First-principles data

We ran MACE-MPA-0 (machine-learned potential) on tetragonal K₂SnBr₆ (+2% uniaxial strain parallel to [100]) and found that its average volume per atom is 36.6 Å^3/atom. We ran DFT (PBEsol) on quartz (SiO₂) (P3₁21) (-2% biaxial strain parallel to (0001)) and found that its average volume per atom is 12.4 Å^3/atom. In experiments on unstrained SiO2 (P3221), the volume is 12.57 Å³/atom (diffraction).